Computed values

## Mo [P6<sub>3</sub>/mmc, #194]
DFT-PBEsol results
volume: 15.6 Å³ per atom
measured: Mo (Im-3m): volume 15.58 Å³/atom (diffraction)

## w-InN, +0.5% (0001) biaxial strain
SevenNet-l3i5 (machine-learned potential) results
volume: 16.2 Å³ per atom
measured: unstrained InN (P63mc): volume 15.39 Å³/atom (diffraction)

## Sc<sub>7</sub>Mg [P-6m2, #187]
DFT (LDA) results
volume: 22.3 Å³ per atom

## Si2CGe [I-42d], +1.5% biaxial strain in the (100) plane
DFT-PBEsol results
volume: 15.2 Å³ per atom

## tetragonal TiPbO<sub>3</sub>
DFT-PBEsol results
volume: 12.6 Å³ per atom
measured: volume 12.62 Å³/atom (298 K, diffraction)

## Li<sub>5</sub>PS<sub>4</sub>Cl<sub>2</sub> [Amm2, #38], -0.5% (001) biaxial strain
DFT-PBEsol results
volume: 17.9 Å³ per atom

## Sn<sub>2</sub>CuCo [P-3m1, #164], -1% (11-20) biaxial strain
DFT-r2SCAN results
volume: 17.4 Å³ per atom

## CoTiSi [Pnma, #62], uniaxial [010] strain of -3%
DFT-PBE results
volume: 12.9 Å³ per atom

## SnSi<sub>2</sub>O<sub>6</sub> [C2, #5]
rigid-ion Morse (force field) results
volume: 14.8 Å³ per atom

## AlInCu<sub>2</sub>O<sub>4</sub> [P-3m1, #164]
DFT-r2SCAN results
volume: 11.8 Å³ per atom

## LiPO3 [R-3c]
MACE-MPA-0 (machine-learned potential) results
volume: 11.2 Å³ per atom
measured: LiPO3 (P21/c): volume 11.91 Å³/atom (diffraction)

## TaHfSiGe [Pmn2<sub>1</sub>, #31]
PET-OMat-S (machine-learned potential) results
volume: 17.7 Å³ per atom